DFT results

DFT-PBEsol run on Mo3Nb2Hf3N8 [Pm] finished: unit-cell parameter a = 5.055 angstrom, b-axis length = 2.944 angstrom, c-axis lattice parameter = 11.48 angstrom, ρ_calc = 10.89 g/cm^3, mean nearest-neighbour (NN) spacing = 2.199 angstrom, conventional unit-cell parameter β = 90.02 deg
r2SCAN+D3(BJ) run on titanium(III) oxide chloride (TiOCl) [Pmmn], under biaxial strain of +3% in the (001) plane finished: unit-cell parameter a = 3.343 angstrom, b-axis length = 4.117 angstrom, c-axis lattice parameter = 7.223 angstrom, ρ_calc = 3.317 g/cm^3, mean nearest-neighbour (NN) spacing = 2.165 angstrom, largest Ti–ligand distance in the first coordination shell = 2.060 angstrom; vs expt.: TiOCl (Pmmn): a = 3.365 Å (short in-plane axis, on the paper's own axes); unstrained TiOCl (FeOCl type, Pmmn): density 3.14 g/cm³ (293 K, pycnometry)
rev-vdW-DF2 run on GeBi4Te7 [P-3m1], -1% biaxial strain in the (0001) plane finished: unit-cell parameter a = 4.344 angstrom, c-axis lattice parameter = 24.21 angstrom, ρ_calc = 7.564 g/cm^3, mean nearest-neighbour (NN) spacing = 3.070 angstrom, min. Ge–1NN distance = 3.007 angstrom, largest Ge–ligand distance in the first coordination shell = 3.007 angstrom; vs expt.: unstrained GeBi4Te7 (P-3m1): a = 4.348, c = 23.92 Å; unstrained GeBi4Te7 (trigonal, P-3m1): density 7.638 g/cm³ (from X-ray cell)
DFT-PBE run on GaIn2ScN4 [P3m1] finished: unit-cell parameter a = 3.477 angstrom, c-axis lattice parameter = 11.20 angstrom, ρ_calc = 5.671 g/cm^3, mean nearest-neighbour (NN) spacing = 2.076 angstrom, min. N–1NN distance = 1.955 angstrom, largest N–ligand distance in the first coordination shell = 2.209 angstrom